Computed values

MnIr3 (111) (Pm-3m, No. 221) (film 4.4 angstroms in thickness) was studied in GGA-PBEsol, where its average DOS within approximately ±0.2 eV of the Fermi level equals 1.306 states/eV per atom, its degree of spin polarisation around EF equals 31.48 % and its largest local spin magnetic moment μ_spin equals 3.047 μ_B.
A gold substitutional on platinum (Au_Pt) (next to 8 Ni and 4 Pt) in Pt3Ni5 (Cmmm, No. 65) (site fraction 1/12) was studied in N12 (remark: doubtful: it includes the strain energy of another functional's geometry), where its substitution energy equals 0.5 eV.
Within r²SCAN, Ag5Cu (Amm2) is found to have an average DOS within approximately ±0.4 eV of the Fermi level of 0.271 states/eV per atom.
Neutral antisite tellurium on the mercury sublattice (Te_Hg) in RbHg2InTe4 (I222, No. 23) (supercell size: 32 atoms, reference: pure elements) was studied in GGA-PBEsol (remark: doubtful), where its energy of formation equals 0.9 eV.
Neutral antisite gallium on the indium sublattice (Ga_In) (site 1 of 3) in In3Ga3SeTe5 (Cm, No. 8) (simulation box of 36 atoms) was studied in r2SCAN+D3(BJ), where its mean radial shift ⟨Δr⟩ of the defect's first neighbours (negative if inward) equals -0.168 Å and its maximum atomic displacement in the host lattice equals 0.211 Å.
A nickel substitutional on palladium (Ni_Pd) (12-fold site) in La3Pd5Si (C2/m, No. 12) (site fraction 1/20) was studied in HSE (remark: doubtful: it includes the strain energy of another functional's geometry), where its substitution energy equals 1.2 eV.
Within HSE, Mn2AlB2 MAB phase (Cmmm, No. 65) is found to have an average DOS within approximately ±0.4 eV of the Fermi level of 0.124 states/eV per atom, a degree of spin polarisation around EF of 68.58 % and a largest local spin magnetic moment μ_spin of 0.621 μ_B. Experimentally, Mn2AlB2 (Cmmm) has an ordered moment of 0.71 μB (for Mn, 1.6 K, neutron powder diffraction).
Within HSE, a vanadium substitutional on aluminum (site 2 of 2) in D022 TiAl3 (site fraction 1/27) is found to have a substitution energy of 1.2 eV.
Within DFT-LDA, the (100) surface of Fe4Pt2Pd3 (C2/m) (8.0 Å film) (remark: doubtful: it includes the strain energy of another functional's geometry) is found to have a surface energy of 2.5 J/m².
Within PET-MAD-S 1.6 (machine-learned potential), a neutral iridium-site vacancy (V_Ir) in IrSn4 (C2/m, No. 12) (30-atom supercell, Ir-rich conditions) is found to have an energy of formation of 1.9 eV.
Y5NiSe4 (I4/m, No. 87) was studied in PBEsol+DMFT, where its max. long-lived d moment (PM state) equals 0.041 μ_B, its largest equal-time local magnetic moment of any d shell equals 1.026 μ_B and its mass enhancement m*/m equals 1.020.
Na2SrCoO4 (100) (I-4, No. 82) (film 5.7 angstroms in thickness) was studied in r2SCAN+rVV10, where its largest local spin magnetic moment μ_spin equals 1.997 μ_B.